{"formula": "trigonal cobalt nickel silicide (CoNi2Si6)", "sg": "P-3m1", "xc": "SCAN", "mean atomic volume [A^3/atom]": 12.6}
{"formula": "Y2InGa3N6", "sg": "P31m", "case": "-1% biaxial strain in the (0001) plane", "xc": "PET-MAD-S 1.6 (machine-learned potential)", "elastic strain energy [meV atom⁻¹]": 1.809, "half-trace of the in-plane stress tensor (compression negative) [GPa]": -2.132}
{"formula": "post-perovskite NaMgF3", "experiment": "NaMgF3 (Pnma): formation enthalpy = -1716 kJ/mol (298 K)", "xc": "SevenNet-l3i5 (machine-learned potential)", "formation enthalpy [eV/atom]": -3.25}
{"formula": "D019 Fe3Sn", "sg": "P63/mmc", "case": "NSP calculation", "experiment": "Fe3Sn (P63/mmc): volume = 13.98 Å³/atom (diffraction)", "xc": "PBE", "mean atomic volume [A^3/atom]": 12.8}
{"formula": "hexagonal manganese sulfide (MnS)", "sg": "P63/mmc", "experiment": "MnS (α, Fm-3m): ordered moment = 5 μB (for Mn, 4.2 K)", "xc": "r2SCAN", "remark": "not the ground state", "largest local magnetic moment (spin contribution) [Bohr magnetons]": 4.486}
{"formula": "B20 MnSi", "case": "(001) biaxial strain, ε = +0.5%", "experiment": "unstrained MnSi (P213): volume = 11.82 Å³/atom (diffraction)", "xc": "PBE", "mean atomic volume [A^3/atom]": 11.7}
{"formula": "W2S3Se", "case": "sheet", "xc": "PBEsol", "remark": "doubtful", "E_vac − E_CBM [eV]": 3.92}
{"formula": "rhombohedral Be2Zn3S4Se", "sg": "R3m", "xc": "PET-MAD-S 1.6+D3(BJ) (machine-learned potential)", "formation enthalpy [eV/atom]": -1.05}